First-principles data

| Formula | Symmetry | Case | Method | Result | expt. |
|---|---|---|---|---|---|
| B1 SiC | - | - | DFT (PBEsol) | density 4.053 g/cm³; mean distance to the nearest neighbour 2.018 Å; lattice constant a 4.035 Å; shortest distance from Si to another atom 2.018 Å | SiC (α (6H), P63mc): density 3.2 g/cm³ |
| NiRu2Al | F-43m | - | DFT (PBEsol) | density 9.316 g/cm³; mean distance to the nearest neighbour 2.554 Å; lattice constant a 5.898 Å; mean distance from the Ru site to its 8 nearest neighbours 2.554 Å | - |
| Al3BAs4 | P-43m | - | DFT (PBEsol) | density 3.981 g/cm³; mean distance to the nearest neighbour 2.262 Å; lattice constant a 5.466 Å; mean distance from Al to its 4 nearest neighbours 2.447 Å; mean distance from B to its 4 nearest neighbours 2.150 Å | - |
| WC-type MoC | - | - | DFT (PBEsol) | density 8.824 g/cm³; mean distance to the nearest neighbour 2.181 Å; lattice constant a 2.891 Å; lattice constant c 2.806 Å; mean distance from the Mo site to its 6 nearest neighbours 2.181 Å | density 8.65 g/cm³ (γ, hexagonal), a = 2.898, c = 2.809 Å (γ, x-ray diffraction) |
| B2 CoAl | - | uniaxial strain ε = +1.5% along [110] | DFT (PBEsol) | density 6.290 g/cm³; mean distance to the nearest neighbour 2.439 Å; shortest distance from Co to its first shell of neighbours 2.439 Å; longest distance from Co to its first shell of neighbours 2.465 Å; mean transverse strain -0.310 % | unstrained CoAl (Pm-3m): density 6.04 g/cm³ |
| α-Sn | Fd-3m | under biaxial strain of +1.6% in the (110) plane | r2SCAN meta-GGA | density 5.445 g/cm³; mean distance to the nearest neighbour 2.857 Å; shortest distance from Sn to its first shell of neighbours 2.857 Å; longest distance from Sn to its first shell of neighbours 2.874 Å; strain normal to the (110) plane -0.981 % | unstrained Sn (grey tin, Fd-3m): density 5.75 g/cm³ (293 K) |
| C1 N1 Ti2 | P4/mmm | periodic 1/1 multilayer | DFT (PBEsol) | density 5.282 g/cm³; mean distance to the nearest neighbour 2.123 Å; lattice constant a 3.002 Å; lattice constant c 4.247 Å; mean distance from C to its 6 nearest neighbours 2.123 Å; mean distance from N to its 6 nearest neighbours 2.123 Å | - |
| B1 ScAs | - | under biaxial strain of +2.4% in the (001) plane | DFT (PBEsol) | density 4.828 g/cm³; mean distance to the nearest neighbour 2.687 Å; shortest distance from As to its first shell of neighbours 2.687 Å; longest distance from As to its first shell of neighbours 2.770 Å; strain normal to the (001) plane -0.693 % | - |
| Mg2 Se4 Si1 | Fd-3m | - | DFT (PBEsol) | density 4.239 g/cm³; mean distance to the nearest neighbour 2.420 Å; lattice constant a 10.71 Å; mean distance from the Se site to its first shell of neighbours 2.316 Å | - |
| Ag1 Au1 | P4/mmm | - | DFT (PBEsol) | density 15.12 g/cm³; mean distance to the nearest neighbour 2.850 Å; mean distance from Au to its 12 nearest neighbours 2.872 Å; mean distance from Ag to its 12 nearest neighbours 2.872 Å | - |
| NaTl-type LiCd | Fd-3m | - | DFT (PBEsol) | density 5.485 g/cm³; mean distance to the nearest neighbour 2.863 Å; lattice constant a 6.612 Å; mean distance from the Cd site to its 8 nearest neighbours 2.863 Å | a = 6.701 Å (NaTl type (B32)) |
| cristobalite-type BAsO₄ | - | - | DFT (PBEsol) | density 3.570 g/cm³; mean distance to the nearest neighbour 1.513 Å; lattice constant a 4.523 Å; lattice constant c 6.809 Å; mean distance from the As site to its 4 nearest neighbours 1.711 Å | density 3.64 g/cm³ (tetragonal, 298 K), a = 4.466, c = 6.814 Å (diffraction) |